monoclinic Hf-Co-Ni-Pt compound Hf4Co2NiPt (Pm), under 10 GPa; OFR2; density of states within about 0.2 eV of the Fermi level 0.668 states/eV per atom
tetragonal hafnium titanium palladium germanide HfTiPd2Ge4 (P4mm); HSE06; density of states within about 0.2 eV of the Fermi level 0.437 states/eV per atom; shear modulus (Hill average) 67.63 GPa; Young's modulus (Hill average) 173.4 GPa; elastic constant C11 206.2 GPa; elastic constant C12 111.3 GPa; elastic constant C13 89.23 GPa
orthorhombic Cd-Pt-Sn compound Cd2PtSn (Cmc21), under uniaxial strain of -0.5% in the [001] direction; optB88-vdW; density of states within about 0.2 eV of the Fermi level 0.355 states/eV per atom
hexagonal Re-Ir compound ReIr3 (P63/mmc); LDA+SOC (remark: doubtful); density of states within about 0.2 eV of the Fermi level 0.824 states/eV per atom
tetragonal manganese tin germanide Mn2SnGe (I4mm), under biaxial strain of +3% in the (001) plane; r2SCAN-L; density of states within about 0.2 eV of the Fermi level 0.907 states/eV per atom; mean Fermi velocity 1.258 10⁵ m/s; energy relative to the unstrained cell 17.48 meV/atom; mean in-plane stress, positive in tension 6.361 GPa
hexagonal titanium nickel gallium nitride Ti4NiGaN2 (P-6m2), under uniaxial strain of -0.5% in the [1-100] direction; r2SCAN; density of states within about 0.2 eV of the Fermi level 0.676 states/eV per atom; energy relative to the unstrained cell 0.213 meV/atom; uniaxial stress, positive in tension -1.190 GPa
hexagonal ZnSiN2 (P-6m2); LDA (VWN); density of states within about 0.2 eV of the Fermi level 0.275 states/eV per atom; mean Fermi velocity 5.242 10⁵ m/s
hexagonal tungsten telluride WTe2 (P63mc), same cell size and shape as PtTe2; rev-vdW-DF2 (remark: doubtful: the average over energy may be far from the value at the Fermi level itself, and can even change the other way); density of states within about 0.2 eV of the Fermi level 0.863 states/eV per atom
tetragonal V-W-Al compound V3W2Al (P4/mmm); MS2; density of states within about 0.2 eV of the Fermi level 0.742 states/eV per atom
monoclinic ZrTiGeSi3 (C2); PBEsol; density of states within about 0.2 eV of the Fermi level 0.356 states/eV per atom
Ir2NiSi2 (P3m1); PBEsol; density of states within about 0.2 eV of the Fermi level 0.700 states/eV per atom
orthorhombic Fe-Al compound FeAl (Pnma); PBEsol+SOC; density of states within about 0.2 eV of the Fermi level 0.752 states/eV per atom; largest spin moment on one atom 1.876 μB; largest orbital moment on one atom, in size 0.062 μB; vs observed: FeAl (Pm-3m): ordered moment 0 μB (for Fe)
monoclinic AuSbSe (C2/m), same cell size and shape as AuSbTe; rMGGAC; density of states within about 0.2 eV of the Fermi level 0.183 states/eV per atom
L12 Fe3Ga (Pm-3m), 120° spin structure; r2SCAN; density of states within about 0.2 eV of the Fermi level 0.959 states/eV per atom; mean Fermi velocity 1.501 10⁵ m/s; largest spin moment on one atom 2.532 μB; energy relative to the parallel start 352.2 meV per Fe atom; vs observed: Fe3Ga (Fm-3m): ordered moment 2.5 μB (for Fe)
orthorhombic chromium iridium telluride CrIrTe (Cmcm), under 6 GPa; HSE06+D3(BJ); density of states within about 0.2 eV of the Fermi level 0.258 states/eV per atom
NbWCo3 (Cc); HISS; density of states within about 0.2 eV of the Fermi level 0.437 states/eV per atom